DFT results

SrIn2As2 [P63/mmc] / revTPSS / atomic volume 28.3 Å^3/atom
beta-palladium monohydride / AM05 / bulk modulus 204 GPa [measured: bulk modulus 187 GPa (polycrystal, X-ray diffraction in a diamond anvil cell)]
clinopyroxene calcium magnesium disilicate / r2SCAN+D4 / a-axis length 9.729 Å / cell parameter along the b axis 8.872 Å / cell parameter along the c axis 5.245 Å / unit-cell angle β 105.89 degrees [measured: a = 9.743, b = 8.923, c = 5.251 Å (on the paper's own axes)]
RbPb2Cl5 [P21/c] / revPBE+D3 / ΔHf -1.56 eV/atom
alpha-manganese monosulfide / MS2 / atomic volume 17.1 Å^3/atom [measured: volume 17.82 Å³/atom (diffraction)]
Ni2NbSn [#225] / HSE06+D3 / θD 377 K [measured: Debye temperature 208 K (Heusler)]
Mg10Si3O14(OH)4 [#34] / optB86b-vdW / aggregate shear modulus 93.0 GPa / E_iso 229 GPa / effective isotropic Poisson ratio 0.232 / C11 265 GPa / C12 65.5 GPa / C13 90.0 GPa [measured: Mg10Si3O14(OH)4 (superhydrous B, Pnnm): shear modulus 96.99 GPa (Hill average of single-crystal elastic constants), Poisson's ratio 0.24 (Hill average of single-crystal elastic constants)]
infinite-layer LaNiO2 / r2SCAN+D4 / a-axis length 3.947 Å / cell parameter along the c axis 3.346 Å [measured: a = 3.958, c = 3.363 Å (infinite-layer tetragonal, 300 K, powder XRD)]
PrCOB [#8] / hybrid DFT (HSE06) (remark: 4f levels left out) / computed band-gap energy 6.03 eV
Pb2Nb2O3(SeO3)4 [#15], at the r2SCAN geometry / evGW0 / computed smallest valence-to-conduction band separation at the same k-point 4.96 eV
spinel magnesium chromite / rVV10 / μ_spin(Cr) 2.33 μ_B [measured: ordered moment 2.2 μB (spinel, for Cr)]
CoS2 [Pa-3] / r2SCAN+rVV10 / atomization energy per atom 4.22 eV/atom